Calculated properties

## cubic Cu₂CoO₄ (Fd-3m)
r2SCAN+U results
magnetization M: 0.14 μB per atom

## orthorhombic YSc₂Al (Immm)
r²SCAN results
magnetization M: 0.00 μB per atom

## orthorhombic Bi₃FeO₆ (Cmc2₁)
r²SCAN results
magnetization M: 0.00 μB per atom

## orthorhombic CdP₂
r2SCAN+rVV10 results
magnetization M: 0.00 μB per atom

## trigonal Ca₆N₃ClF₂ (P-3m1)
r²SCAN results
magnetization M: 0.00 μB per atom

## tetragonal Os₂Al₃ (I4/mmm)
r²SCAN results
magnetization M: 0.00 μB per atom

## cubic Ti₆PtIn (Pm-3)
r²SCAN results
remark: the magnetic order is undecided
magnetization M: 0.00 μB per atom

## Hf4C3P (R-3m)
r²SCAN results
magnetization M: 0.00 μB per atom

## monoclinic Sr₂SiS₄ (P2₁/m)
r²SCAN results
magnetization M: 0.00 μB per atom

## trigonal Ge₃Te₄ (P-3m1)
r2SCAN+rVV10 results
magnetization M: 0.00 μB per atom

## orthorhombic Ca₃AsN
r²SCAN results
magnetization M: 0.00 μB per atom

## Sc3GaN (Pm-3m)
r²SCAN results
magnetization M: 0.00 μB per atom

## LiCa3RuO6 (R-3c)
r²SCAN results
magnetization M: 0.00 μB per atom

## Ca2FeAlO5 (Ima2)
r²SCAN results
magnetization M: 0.00 μB per atom

## hexagonal GaZr₃N₂ (P6₃/mmc)
r²SCAN results
magnetization M: 0.00 μB per atom

## cubic Rb₃ScF₆ (Fm-3m)
r2SCAN+rVV10 results
magnetization M: 0.00 μB per atom

## monoclinic Fe₂BiO (P2₁/m)
r²SCAN results
magnetization M: 0.00 μB per atom

## Bi3Te2Se (P-3m1)
rev-vdW-DF2 results
magnetization M: 0.00 μB per atom

## Cu11V6O26 (P-1)
r2SCAN+U results
magnetization M: 0.00 μB per atom

## orthorhombic Cu₃InO₆ (Cmmm)
r2SCAN+U results
magnetization M: 0.00 μB per atom

## tetragonal TaCu₃ (P4/mmm)
r²SCAN results
magnetization M: 0.00 μB per atom

## calcite-type VBO₃
HSE results
magnetization M: 0.40 μB per atom
measured: saturation moment per atom 0.362 μB (single crystal, static magnetisation)

## orthorhombic SrMn₂F₆ (Pbcn)
r2SCAN+U results
magnetization M: 0.00 μB per atom

## ScMn3Rh3P4 (P-6m2)
r²SCAN results
magnetization M: 0.00 μB per atom